iodine pentoxide (space group No. 43) by HSE06 => theoretical band-gap energy 4.68 eV
NpAs2 (space group P4/nmm) by r2SCAN => largest atomic magnetic moment 3.11 μ_B, spontaneous magnetization 0.00 T, absolute spin polarisation at the Fermi level 0.0 %, lowest energy among non-FM spin configurations, referenced to FM -14 meV per magnetic atom [measured: ordered moment 1.45 μB (single crystal, for Np, ferromagnetic phase below 18 K, moments along c, neutron diffraction)]
cubic double perovskite CrAgCs2Br6 by r²SCAN+U => volume 31.4 A^3/atom
scandium iodide (space group No. 148) by r²SCAN+D4 => volume 38.9 A^3/atom
ferric oxide (space group No. 5) by PBE => calculated density 4.88 g/cm^3, decomposition energy ΔEd (compound minus competing phases) 31 meV per atom, cohesive energy 5.09 eV/atom, total density of states (TDOS) at EF 0.20 per eV per atom [measured: Fe2O3 (R-3c): cohesive energy 5.04 eV per atom (heats of formation); Fe2O3 (α (hematite), R-3c): density 5.26 g/cm³]
HgLu3N (space group No. 221) by PBE => net spin moment 0.00 μB per atom
AlBe4YO7 (space group No. 216) by PBE => theoretical band-gap energy 4.00 eV
LiGeIrO4 (space group No. 74) by r2SCAN => calculated density 7.87 g/cm^3, cohesive energy 4.89 eV/atom
RhIrO4 (space group Cmmm) by r2SCAN => calculated density 9.47 g/cm^3, cohesive energy 4.97 eV/atom, total density of states (TDOS) at EF 0.43 per eV per atom
LiAcTeF2 (space group P-3m1) by HSE06 => net spin moment 0.00 μB per atom
Ti2Ga (space group P63/mmc) by r2SCAN => net spin moment 0.33 μB per atom
α-silver aluminate by r2SCAN => volume 11.0 A^3/atom [measured: AgAlO2 (P63/mmc): volume 11.09 Å³/atom (diffraction)]